{"formula": "AsNbP(100)", "sg": "C2/m, no. 12", "case": "7.9 Å thin film", "xc": "PBEsol", "density of electronic states g(E) within roughly 0.2 eV on either side of the Fermi level [states/eV per atom]": 0.419}
{"formula": "B6Mg2Mn(001)", "sg": "C2/m, no. 12", "case": "12.3 Å thin film", "xc": "SevenNet-0 (machine-learned potential)", "surface energy [J/m^2]": 1.6}
{"formula": "BaHfLa2O6", "case": "slab model of the (001) surface, ca. 9 Å thick, in the ordered crystal's own setting, outermost La sites occupied by Bi", "xc": "HSE06@PBE", "CBM depth below vacuum [eV]": 2.1}
{"formula": "SrCaZr2Al8", "sg": "Cm", "case": "neutral Al interstitial, 36-atom cell, from the pure elements", "xc": "PET-OMAD-S (machine-learned potential)", "formation energy [eV]": 3.2}
{"formula": "NiO6Sr2Te", "sg": "I4/m, no. 87", "case": "Ca-on-Sr substitution, 1 out of 10", "observed": "undoped NiO6Sr2Te (C2/m): band gap = 3.71 eV (powder, 298 K, diffuse reflectance)", "xc": "PBE", "remark": "not the ground state", "computed largest spacing between adjacent energy levels near the Fermi level [eV]": 0.480, "computed energy separation between the highest filled and lowest empty states [eV]": 0.480}
{"formula": "Ge6PbSi", "sg": "Amm2, no. 38", "xc": "SevenNet-0 (machine-learned potential)", "bulk modulus K [GPa]": 47}
{"formula": "ordered In0.75Al0.25N", "sg": "Cm, no. 8", "xc": "PBEsol", "unit-cell edge length a [Å]": 12.58, "lattice parameter b [Å]": 3.417, "c [Å]": 5.938}
{"formula": "w-BN", "case": "neutral H interstitial, 36-atom supercell", "xc": "PBE+D3", "net spin magnetization integrated over the cell [Bohr magnetons]": 1, "maximum local spin moment [Bohr magnetons]": 0.296}
{"formula": "CGe3", "sg": "P-3m1, no. 164", "case": "Sb-on-Ge substitution (next to 4 Ge), 1 out of 24", "xc": "GFN1-xTB (tight binding)", "density of electronic states g(E) within roughly 0.4 eV on either side of the Fermi level [states/eV per atom]": 0.148}
{"formula": "S2Se2SnW", "sg": "P3m1, no. 156", "xc": "r2SCAN", "density of electronic states g(E) within roughly 0.4 eV on either side of the Fermi level [states/eV per atom]": 0.216}
{"formula": "K2Na2AsCl", "sg": "Pmn21", "xc": "r2SCAN", "remark": "doubtful: it includes the strain energy of another functional's geometry", "E_form [eV atom⁻¹]": -1.0}
{"formula": "Si7Sn5", "sg": "Cm, no. 8", "xc": "r2SCAN", "unit-cell edge length a [Å]": 18.23, "lattice parameter b [Å]": 4.158, "c [Å]": 8.373, "cell angle beta (conventional cell) [°]": 103.2}
{"formula": "BaCa2F6", "sg": "P-3m1", "case": "(10-10) surface, 7.0 Å film", "xc": "HSE06@PBE", "CBM depth below vacuum [eV]": 1.2}
{"formula": "ordered GeSe0.75Te0.25", "sg": "Cmc21, no. 36", "case": "2D slab, 2L", "xc": "LDA", "remark": "doubtful", "IP [eV]": 4.6}
{"formula": "Ga3Te2Se", "sg": "Cm", "case": "sheet, 2 layers", "xc": "PBEsol+D3(BJ)", "CBM depth below vacuum [eV]": 3.8}
{"formula": "NaLiTa2O4", "sg": "P-3m1", "case": "under -0.8% of biaxial strain in the (0001) plane", "xc": "PBE", "unit-cell edge length a [Å]": 2.918, "c [Å]": 11.20}
{"formula": "Cd2MgO6Zn3", "sg": "P31m, no. 157", "xc": "MACE-MPA-0 (machine-learned potential)", "volume [Å³/atom]": 14}
{"formula": "Al4AsP3", "sg": "Pm", "xc": "LDA", "remark": "doubtful", "conduction-band effective mass [m₀]": 0.18}
{"formula": "2H-AlP(10-10)", "case": "16.8 Å thin film", "xc": "PBE", "surface energy [J/m^2]": 0.8}
{"formula": "L12 Au3Pd", "xc": "PET-OMat-S (machine-learned potential)", "θD^el [K]": 153.0}
{"formula": "CaFCl", "sg": "P63/mmc", "case": "(11-20) surface, 7.8 Å film", "xc": "PBE", "computed band gap [eV]": 5.3}
{"formula": "MoS2Se2W", "sg": "P1, no. 1", "case": "neutral S vacancy (site 3 of 4), supercell size: 24 atoms, reference: pure elements", "xc": "PBE+D3(BJ)", "remark": "doubtful: it relaxed to a cell whose proportions differ from the given one's by over 8%", "formation energy [eV]": 3.6}
{"formula": "Cl6CsKSn(110)", "sg": "F-43m, no. 216", "case": "14.9 Å thin film", "xc": "LDA", "IP [eV]": 7.4}
{"formula": "MoSTe", "sg": "P63mc, no. 186", "case": "2D slab, 3L", "xc": "PBE+D3(BJ)", "cleaving energy [J/m^2]": 0.9}
{"formula": "Ni2PdPt2", "sg": "Cm, no. 8", "xc": "PET-OMat-S (machine-learned potential)", "E_form [eV atom⁻¹]": 0.0}
{"formula": "Bi3S2SbTe4", "sg": "Cm, no. 8", "xc": "SevenNet-0+D3(BJ) (machine-learned potential)", "lowest Γ-point phonon frequency excluding acoustic modes (imaginary reported as negative) [1/cm]": 30.62}
{"formula": "zinc-blende BeSe", "sg": "F-43m, no. 216", "xc": "PBE", "volume [Å³/atom]": 17}
{"formula": "Al2As4In3Sb", "sg": "P1, no. 1", "case": "Pb-on-In substitution (site 1 of 3), 1 out of 9", "xc": "PBEsol", "substitution energy E_sub [eV]": 1.2}
{"formula": "Cd3SSe2", "sg": "Cm, no. 8", "case": "neutral Cd vacancy (site 6 of 6), 36-atom supercell", "xc": "PBE0", "computed largest spacing between adjacent energy levels near the Fermi level [eV]": 1.372, "net spin magnetization integrated over the cell [Bohr magnetons]": 2, "maximum local spin moment [Bohr magnetons]": 0.334}
{"formula": "GeSiW(100)", "sg": "P4/nmm, no. 129", "case": "8.1 Å thin film", "xc": "PBE", "remark": "doubtful: it includes the strain energy of another functional's geometry", "surface energy [J/m^2]": 2.2}
{"formula": "rhombohedral perovskite AlLaO3(11-20)", "case": "10.7 Å thin film", "observed": "bulk AlLaO3 (R-3c): band gap = 5.6 eV (single crystal, optical measurement)", "xc": "PBE0@PBE", "computed Eg^dir [eV]": 6.236}
{"formula": "rhombohedral GeSb2Te4(10-11)", "case": "7.5 Å thin film", "xc": "PBEsol", "density of electronic states g(E) within roughly 0.2 eV on either side of the Fermi level [states/eV per atom]": 0.656}